DFT results

At the GGA-PBE level, the (001) surface of FeB (space group Pnma) (4.0 Å film) shows a work function Φ of 4.78 eV. Experimentally, FeB (Pnma) has a work function of 3.6 eV. At the PET-OMAD-S (machine-learned potential) level, Cl substituting for Se in Zn2TeSe (space group P-4m2) (1 in 8) shows an energy of substitution of 0.34 eV. According to GGA-PBEsol, a neutral H interstitial in GeSi3 (space group P3m1) (48-atom cell) (remark: doubtful: the moment doesn't fit the electron count, so bands are partly filled on this k-mesh) has a calculated energy gap between occupied and unoccupied states of 0.000 eV. At the r²SCAN level, monoclinic Al6PSb4As (space group Pm, monoclinic) shows a theoretical density of 3.910 g/cm3, a ⟨dNN⟩ of 2.530 Å, a lattice parameter a of 7.323 Å, a b lattice parameter of 4.228 Å, a c-axis length of 10.35 Å and a lattice angle β of the conventional cell of 90.01 degrees. At the HSE06@PBE level, the (110) surface of rock salt NaCl (d_slab = 7.9 Å) shows a calculated band gap Eg of 5.65 eV. As measured, bulk NaCl (Fm-3m) has a band gap of 8.5 eV. According to GGA-PBE, β-tin-type indium(III) antimonide has a density of states within about 0.4 eV of the Fermi energy of 0.446 states/eV per atom. At the GGA-PBEsol level, rhombohedral Cd3ZnTe3Se (space group R3m, rhombohedral) shows a bulk elastic modulus of 47 GPa. At the GGA-PBEsol level, v(Mg)^{×} in half-Heusler MgCuBi (cell size N_atoms = 24) shows an avg. 1NN radial relaxation around the defect (+ outward, − inward) of -0.008 Å and a greatest distance moved by any host atom of 0.055 Å. At the GGA-PBEsol level, Sr(K) in tetragonal KBi2 (space group I41/amd, tetragonal) (doped at 1 in 8, biaxially strained by +3.6% in the (001) plane) (remark: doubtful) shows a density of states within about 0.4 eV of the Fermi energy of 0.471 states/eV per atom. At the LDA level, a free-standing 2D crystal of δ-gallium(II) selenide (space group P63mc, hexagonal) (layer count 3) shows a conduction band minimum below the vacuum level of 4.47 eV. As measured, GaSe (phase not stated) has an electron affinity of 3.35 eV. At the r²SCAN level, the (010) surface of orthorhombic platinum silicide (d_slab = 5.4 Å) shows a work function Φ of 4.90 eV. As measured, PtSi (Pnma) has a work function of 5.4 eV (approximate mid-value of reported values). At the r²SCAN level, Hf(Zr) in hexagonal zirconium mononitride (space group P63/mmc, hexagonal) (5.56% Hf-doped) shows a lattice parameter a of 3.183 Å, a c-axis length of 5.487 Å, an avg. dopant–NN distance (6 neighbors) of 2.267 Å and a ΔV_atom/V_atom of -0.297 %. According to HSE06, the (110) surface of cubic aluminum nitride (space group Fm-3m, cubic) (d_slab = 4.3 Å) has a calculated band gap Eg of 0.83 eV. As measured, bulk AlN (phase not stated) has a band gap of 6.2 eV (298 K, second group's measurement, ±0.1 eV, optical absorption). According to LDA, a free-standing 2D crystal of Al5GaTe3Se3 (remark: doubtful) has a conduction band minimum below the vacuum level of 3.83 eV. According to r²SCAN, the (11-20) surface of hexagonal beryllium (space group P63/mmc, hexagonal) (d_slab = 6.8 Å) has a work function Φ of 3.99 eV. Experimentally, Be (P63/mmc) has a work function of 5 eV (photoelectric effect). At the GGA-PBEsol level, monoclinic InAlO3 (space group Cm, monoclinic) (remark: doubtful) shows a hole eff. mass (directional harmonic avg.) of 2.696 m_0. According to r²SCAN+D4, v(Si)^{×} (site 2 of 3) in tetragonal Si5C (space group I-4m2, tetragonal) (cell size N_atoms = 54) has a density of states within about 0.4 eV of the Fermi energy of 0.075 states/eV per atom. At the GGA-PBE level, O(i)^{×} in trigonal sulphur (space group P3121, trigonal) (24-atom supercell, referenced to the pure elements) (remark: doubtful: it includes the strain energy of another functional's geometry) shows a formation energy E_f of -0.88 eV. At the GGA-PBE level, the (11-20) surface of trigonal Cr3TaCN3 (space group P3m1, trigonal) (d_slab = 5.5 Å) (remark: doubtful: it includes the strain energy of another functional's geometry) shows a surface energy σ of 2.35 J m⁻². According to PET-OMat-S (machine-learned potential), Nb substituting for Pt in 1T-PtSe2 (space group P-3m1) (1 in 9) (remark: doubtful: it includes the strain energy of another functional's geometry) has an energy of substitution of -0.10 eV. At the PBEsol0 level, O(N) (next to 3 Ge) in hexagonal Ge3Si3N8 (space group P-6, hexagonal) (1 out of 16) (remark: doubtful) shows a net spin magnetisation per cell of 0.000 Bohr magnetons and a highest spin moment of any atom of 0.000 Bohr magnetons. At the GGA-PBE level, the (010) surface of orthorhombic TaW (space group Cmmm, orthorhombic) (d_slab = 18.5 Å) shows a work function Φ of 4.75 eV. According to SevenNet-l3i5 (machine-learned potential), the (10-11) surface of rhombohedral NiFe (space group R-3m, rhombohedral) (d_slab = 6.4 Å) has a surface energy σ of 1.74 J m⁻². At the HSEsol level, the (11-20) surface of rhombohedral GaAlP2 (space group R3m, rhombohedral) (d_slab = 5.8 Å) shows a VBM depth below vacuum of 6.04 eV.